## thortveitite-type magnesium diphosphate
HSE06@PBE results
calculated band gap: 7.5 eV

## hexagonal Mn₂NaO₆Y (No. 187)
PBE results
largest spin moment on one atom: 2.676 μB

## tetragonal AsIn₄P₂Sb (No. 111)
PBE+D3(BJ) results
lowest optical phonon at the zone centre (negative if imaginary): 45.61 cm⁻¹

## rhombohedral potassium niobium oxide (No. 160)
r²SCAN results
volume: 13 Å³/atom
measured: KNbO3 (P4mm): volume = 12.98 Å³/atom (diffraction)

## hexagonal AgS₃W₃ (No. 176)
LDA results
formation energy: -0.3 eV/atom

## SrCaTi2O6 (Pmm2)
PBE results
calculated band gap: 2.0 eV

## monoclinic H₂MgO₅Se (No. 15), lattice fixed to that of MgH₂SO₅
PW91 results
calculated smallest direct gap: 3.983 eV

## tetragonal TbTe₂ (No. 129)
WC results
density of states within about 0.2 eV of the Fermi level: 2.366 states/eV per atom
spin polarisation near the Fermi level: -92.88 %
largest spin moment on one atom: 5.720 μB